Simulation summary

alpha-GeSe (No. 62), two-dimensional (2D) nanosheet, 4L
functional: HSE06@PBE
computed E_gap: 1.30 eV
lab value: GeSe (Pnma): band gap 1.26 eV (nanostructure, 4 layers, diffuse reflectance)

InGaSSe (No. 160)
functional: SevenNet-0+D3(BJ) (machine-learned potential)
V/N: 25.5 Å³/atom

Nb2O5 (Pmmn), (010) surface, 19.3 Å film
functional: PW91
VBM depth below vacuum: 5.85 eV
lab value: Nb2O5 (phase not stated): ionisation energy 7.79 eV

rhombohedral Bi (R-3m), (11-20) surface, 11.5 Å film
functional: GGA-PBE
remark: doubtful
density of electronic states g(E) within roughly 0.2 eV on either side of the Fermi level: 0.123 states/eV per atom

B31 MnP, (100) face, 10.4 Å thick film
functional: GGA-PBE
magnetic moment: 0.93 μ_B/atom

TaW (Cmmm), (010) surface, 13.9 Å film
functional: GGA-PBEsol
remark: doubtful: it includes the strain energy of another functional's geometry
specific surface energy: 3.00 J/m2

CsKSe (F-43m)
functional: WC
remark: doubtful
direction-averaged hole mass m_h (harmonic mean): 2.098 m_0

NaLiTa2O6 (No. 146), neutral missing Ta atom (v_Ta) (site 1 of 2), 40-atom simulation cell
functional: GGA-PBE
mean radial shift ⟨Δr⟩ of the defect's first neighbours (negative if inward): 0.218 Å
maximum atomic displacement in the host lattice: 0.594 Å